Computed values

We ran r2SCAN on ordered Mg$_{0.2}$Zn$_{0.8}$Se (I-4m2) (remark: without LO-TO splitting) and found that its maximum zone-center phonon frequency (no LO-TO splitting) is 338 cm⁻¹.

When ordered Sn$_{0.5}$Ge$_{0.25}$Si$_{0.25}$ (C2) (+2.4% uniaxial strain along [100], other dimensions held) is calculated with PBEsol (remark: without LO-TO splitting), the maximum zone-center phonon frequency (no LO-TO splitting) is 411 cm⁻¹.

When VSTe (P-6m2) is calculated with r²SCAN+D3(BJ) (remark: without LO-TO splitting), the maximum zone-center phonon frequency (no LO-TO splitting) is 396 cm⁻¹.

When AlZrSe (P4/nmm) (on the lattice of ZrGaSe) is calculated with HSE06 (remark: without LO-TO splitting), the maximum zone-center phonon frequency (no LO-TO splitting) is 393 cm⁻¹.

When WCdCa$_2$O$_6$ (R3) is calculated with r2SCAN (remark: without LO-TO splitting), the maximum zone-center phonon frequency (no LO-TO splitting) is 806 cm⁻¹.

When Ge3C (P-4m2) is calculated with GFN1-xTB (tight binding) (remark: without LO-TO splitting), the maximum zone-center phonon frequency (no LO-TO splitting) is 442 cm⁻¹.

We ran WC on Ag3Sn4 (R-3m) (remark: without LO-TO splitting) and found that its maximum zone-center phonon frequency (no LO-TO splitting) is 185 cm⁻¹.

We ran PET-OMAD-S (machine-learned potential) on Cs2RbTlCl4 (I4/mmm) (-2% uniaxial strain along [001]) (remark: without LO-TO splitting) and found that its maximum zone-center phonon frequency (no LO-TO splitting) is 154 cm⁻¹.

We ran rVV10 on chromium(VI) fluoride (R-3) (remark: without LO-TO splitting) and found that its maximum zone-center phonon frequency (no LO-TO splitting) is 675 cm⁻¹.

We ran WC on chalcopyrite AGS (I-42d) (+1.5% uniaxial strain along [001]) (remark: without LO-TO splitting) and found that its maximum zone-center phonon frequency (no LO-TO splitting) is 352 cm⁻¹. When unstrained AgGaS2 (I-42d) is measured, the highest zone-centre phonon is 368 cm⁻¹ (a transverse E mode).

We ran PET-OMAD-S (machine-learned potential) on Mg$_2$CaP$_2$ (P-3m1) (remark: without LO-TO splitting) and found that its maximum zone-center phonon frequency (no LO-TO splitting) is 323 cm⁻¹.

When ordered InP$_{0.8}$Sb$_{0.2}$ (Cm) (+2% uniaxial strain along [100]) is calculated with PBEsol (remark: without LO-TO splitting), the maximum zone-center phonon frequency (no LO-TO splitting) is 319 cm⁻¹.

When RbBrF$_2$ (P6$_3$/mmc) (+2% biaxial strain in the (0001) plane, other dimensions held) is calculated with LDA (remark: without LO-TO splitting), the maximum zone-center phonon frequency (no LO-TO splitting) is 520 cm⁻¹.

When Nb4S3Se5 (P3m1) (+1.2% uniaxial strain along [1-100]) is calculated with rVV10 (remark: without LO-TO splitting), the maximum zone-center phonon frequency (no LO-TO splitting) is 343 cm⁻¹.

We ran PET-OMAD-S (machine-learned potential) on ordered Mg$_{0.5}$Hg$_{0.5}$SiP$_2$ (I-4) (remark: without LO-TO splitting) and found that its maximum zone-center phonon frequency (no LO-TO splitting) is 474 cm⁻¹.

We ran EAM (force field) on Ti$_5$Mg (P-6m2) (at 10 GPa) (remark: without LO-TO splitting) and found that its maximum zone-center phonon frequency (no LO-TO splitting) is 363 cm⁻¹.

When Zr8Co2FeNi (P422) is calculated with EAM (force field) (remark: doubtful: it relaxed to a cell whose proportions differ from the given one's by over 8%; without LO-TO splitting), the maximum zone-center phonon frequency (no LO-TO splitting) is 266 cm⁻¹.

When Mo$_2$VTa$_2$ (R-3m) is calculated with HISS (remark: without LO-TO splitting), the maximum zone-center phonon frequency (no LO-TO splitting) is 239 cm⁻¹.

We ran r2SCAN on Mg$_2$CdS$_2$Se (R3m) (at 2 GPa) (remark: without LO-TO splitting) and found that its maximum zone-center phonon frequency (no LO-TO splitting) is 358 cm⁻¹.

We ran r2SCAN on Ni$_2$FeTe$_4$ (C2/m) (+2% biaxial strain in the (001) plane) (remark: without LO-TO splitting) and found that its maximum zone-center phonon frequency (no LO-TO splitting) is 201 cm⁻¹.

When NiRu$_5$ (P-6m2) (+3.6% uniaxial strain along [1-100]) is calculated with r2SCAN (remark: without LO-TO splitting), the maximum zone-center phonon frequency (no LO-TO splitting) is 268 cm⁻¹.

We ran PBEsol on Mg$_2$Ag$_2$Sr$_3$P$_4$ (P-3m1) (+1% biaxial strain in the (10-10) plane) (remark: without LO-TO splitting) and found that its maximum zone-center phonon frequency (no LO-TO splitting) is 327 cm⁻¹.

We ran r²SCAN+rVV10 on 2H-molybdenum(IV) telluride (+2.4% shear strain between [11-20] and [0001]) (remark: without LO-TO splitting) and found that its maximum zone-center phonon frequency (no LO-TO splitting) is 293 cm⁻¹. In the lab, unstrained MoTe2 (P63/mmc) shows a highest zone-centre phonon of 290 cm⁻¹ (micro-Raman).

When RbNaTl2BrCl3 (Pm) is calculated with r2SCAN (remark: without LO-TO splitting), the maximum zone-center phonon frequency (no LO-TO splitting) is 161 cm⁻¹.